formula & space group & case & functional & remark & result & measured \\
\hline
Pt3GaGe5 & Imm2 & - & DFT (r2SCAN) & - & calculated energy band gap 0.00 eV & - \\
InV2Cl6 & P2/m & - & r2SCAN+rVV10 & - & largest atomic magnetic moment 2.40 μB; magnetization 0.00 T; min(E_non-FM) − EFM -13 meV per magnetic atom & - \\
bismuth oxide & P4/nmm & - & HSE06+D3 & - & V/N 16.0 Å³ per atom & Bi2O3 (P-421c): volume = 16.88 Å³/atom (diffraction) \\
VS & Pmmn & - & DFT (r2SCAN) & - & net magnetization 0.00 μ_B/atom & - \\
RbCuPtS3 & P-31m & - & DFT (r2SCAN) & - & G 29 GPa; elastic modulus (E) 75 GPa & - \\
MoFe6Sb4 & I4mm & - & DFT (r2SCAN) & - & ρ 7.58 g/cm^3; decomposition energy (negative if stable) 221 meV/atom; cohesive energy 3.76 eV per atom; electronic density of states at the Fermi level N(EF) 0.49 per eV per atom & - \\
Nb10O23 & P-1 & - & DFT (r2SCAN) & - & enthalpy of formation -2.85 eV per atom & - \\
RhV4S8 & P-1 & (100) surface plane & DFT (r2SCAN) & on (100), next to S and V & activation barrier Ea for dissociative adsorption of H2(g) calculated with the r2SCAN functional 0.89 eV; r2SCAN activation energy for dissociation of adsorbed H2 1.01 eV; transition-state energy ETS for dissociative adsorption of H2 (r²SCAN) 0.89 eV; final-state energy for H2 dissociation onto adjacent sites (r2SCAN) 0.72 eV & - \\
vaterite CaCO3 & C2/c & - & hybrid DFT (HSE06) & - & calculated energy band gap 7.07 eV & - \\
CsCuTe & Pmma & - & HSEsol & - & calculated energy band gap 2.02 eV & - \\
Ca2AsN3 & Cmc2_1 & - & DFT (r2SCAN) & - & V/N 15.1 Å³ per atom & - \\
TlPr23As8O48 & P1 & - & hybrid DFT (HSE06) & 4f levels left out & calculated energy band gap 3.55 eV & - \\